First-principles data

Pt<sub>5</sub>Sn<sub>4</sub>Zr<sub>4</sub> (P-43m) | r²SCAN | volume: 20.8 Å³/atom
Bi<sub>2</sub>O<sub>6</sub>S (C2/c) | r2SCAN for the defects, against the other code's G0W0 band edges | p-type doping limit above G0W0's valence-band top: 1.61 eV
ZrPtSn (F-43m) | HSE06 | theoretical least direct gap: 2.15 eV | theoretical band gap with spin-orbit coupling: 1.18 eV
α-O<sub>5</sub>SV | the RPA on the volume (on r2SCAN's orbitals) | volume by the RPA: 11.38 Å³ per atom [experiment: volume = 11.48 Å³/atom (diffraction)]
CsHf<sub>2</sub>O<sub>12</sub>V<sub>3</sub> (P2<sub>1</sub>3) | r²SCAN | magnetic moment: 0.00 μB/atom
OsSi (Pm-3m) | r2SCAN+rVV10 | volume: 12.6 Å³/atom [experiment: OsSi (P213): volume = 13.22 Å³/atom (diffraction)]
MnNi (I4<sub>1</sub>/amd) | r²SCAN | root-mean-square Fermi velocity: 3.44 10⁵ m/s | plasma frequency along a: 2.85 eV | plasma frequency along b: 2.85 eV | plasma frequency along c: 4.36 eV
PbBr2 (Pca21), (110) surface | r2SCAN+rVV10 | ionization potential: 6.70 eV
LiCl·H2O (Cmcm), (112) surface | r2SCAN+rVV10 (remark: perhaps lowered by a distortion) | surface energy: 0.16 J/m2
NaO<sub>12</sub>Sr<sub>9</sub>Tl<sub>5</sub> (P31m) | r2SCAN+rVV10 | volume: 18.7 Å³/atom
CuInHfS4 (Imma), (001) surface | r2SCAN+rVV10 | surface energy: 0.71 J/m2
ZrCu5 (F-43m), (111) surface | r²SCAN | surface energy: 1.75 J/m2